DFT results

r²SCAN gives SrVO₃ [P6₃/mmc, #194] a V/N of 12 Å³ per atom. When SrVO3 (Pm-3m) is measured, the volume is 11.33 Å³/atom (diffraction).
r²SCAN gives ZrW₄B₅ [Cmcm, #63] a V/N of 11 Å³ per atom.
r²SCAN gives Si₃B₄ [P1̄, #2] a V/N of 12 Å³ per atom.
r²SCAN gives Ga3N2 [Pm] a V/N of 13 Å³ per atom.
r²SCAN+rVV10 gives arsenic(III) telluride (As₂Te₃) [P2₁/c, #14] (NM calculation) a V/N of 31 Å³ per atom. In experiments on As2Te3 (C2/m), the volume is 28.47 Å³/atom (diffraction).
r²SCAN gives Co16Ni8Au3 [P-3m1] a V/N of 12 Å³ per atom.
r²SCAN+U+rVV10 gives MnF₆ [P1̄, #2] a V/N of 12 Å³ per atom.
r²SCAN+rVV10 gives Ag2GaAlTe4 [I-4] a V/N of 30 Å³ per atom.
r²SCAN gives La₄Y₄Sc₇AlO₂₄ [P1, #1] a V/N of 13 Å³ per atom.
r²SCAN+rVV10 predicts that SrSn₈ [P3̄m1, #164] (NM calculation) has a V/N of 34 Å³ per atom.
r²SCAN+rVV10 predicts that CrZrSe3F [P-3m1] has a V/N of 21 Å³ per atom.
r²SCAN gives Li3Te2 [P-3m1] a V/N of 24 Å³ per atom.
r²SCAN+rVV10 gives Tm₄OsTe₃ [I4/mmm, #139] a V/N of 28 Å³ per atom.
r²SCAN predicts that MgMn₄Ge₃ [Pnma, #62] has a V/N of 15 Å³ per atom.
r²SCAN gives Ir₂Si₃ [Pnma, #62] a V/N of 14 Å³ per atom.
SCAN gives Ti₄Al₂N [P3̄m1, #164] a V/N of 15 Å³ per atom.